According to SevenNet-l3i5 (machine-learned potential), SnGe3Se4 [Pm] has a bulk elastic modulus of 32 GPa.
At the PBE level, orthorhombic sodium tellurate [No. 70] shows a lowest optical-branch frequency at the BZ center (negative for an imaginary mode) of 47.66 cm-1, a mean clamped-ion dielectric constant of 2.741 and a directionally averaged long-wavelength refractive index of 1.656.
At the PBE+D3(BJ) level, Bi3TeSe2 [P-3m1] (+3% biaxial strain in the (0001) plane, other dimensions held) shows an E(ε) − E(0) of 16.22 meV atom⁻¹ and a mean biaxial stress (tension positive) of 2.799 GPa.
At the LDA level, orthorhombic SnPN3 [No. 38] shows an effective mass of electrons of 0.50 m0.
At the PBE level, monoclinic Co-Ag-Cu compound CoAgCu2 [No. 12] ((001) biaxial strain, ε = +2%) shows a volume per atom of 13.5 Å^3/atom.
At the MACE-MPA-0 (machine-learned potential) level, tetragonal TiNiSi2 (titanium nickel silicide) [No. 123] shows a heat of formation of -0.54 eV per atom.
According to revPBE+D3(BJ), monoclinic SrGa2As2 (strontium gallium arsenide) [No. 14] (-3% equibiaxial strain in (001), other strain components zero) has an effective mass of electrons of 0.30 m0.
At the PBEsol+D3 level, orthorhombic silicon diselenide ((001) biaxial strain, ε = -0.75%) (remark: doubtful: it relaxed to a cell whose proportions differ from the given one's by over 8%) shows a hole eff. mass (directional harmonic avg.) of 0.954 m0, an E(ε) − E(0) of 0.414 meV atom⁻¹ and a mean biaxial stress (tension positive) of -0.364 GPa.
At the PET-OMAD-S (machine-learned potential) level, orthorhombic RhIrO4 (rhodium iridium oxide) [No. 65] (pressurized to 12 GPa) shows a lowest optical-branch frequency at the BZ center (negative for an imaginary mode) of 101.5 cm-1.
At the LDA level, CsPbFBr2 [P4/mmm] (-0.75% uniaxial strain along [110]) shows a lattice parameter a of 5.898 Å, a unit-cell edge length c of 4.638 Å, a calculated density of 5.340 g/cc, an average nearest-neighbour interatomic distance of 2.858 Å, a minimum first-shell distance around Br of 2.949 Å and a distance from bromine to the furthest atom in its first coordination sphere of 2.949 Å.
At the MACE-MPA-0+D3(BJ) (machine-learned potential) level, tetragonal yttrium tantalate [No. 119] (remark: doubtful: the cell is unstable against strain in DFT) shows a G_VRH of 36.42 GPa, a Young's modulus E in the Hill approximation of 101.7 GPa, an elastic stiffness coefficient c11 of 293.0 GPa, an elastic stiffness coefficient c12 of 101.7 GPa, an elastic stiffness coefficient c13 of 123.7 GPa and an elastic stiffness coefficient c33 of 196.2 GPa. In experiments on YTaO4 (P2/c), the Young's modulus is 182 GPa (film, nanoindentation).
At the LDA level, monoclinic B6P5N [No. 8] (+4.5% [100]/[010] shear strain) shows an effective mass of electrons of 0.36 m0.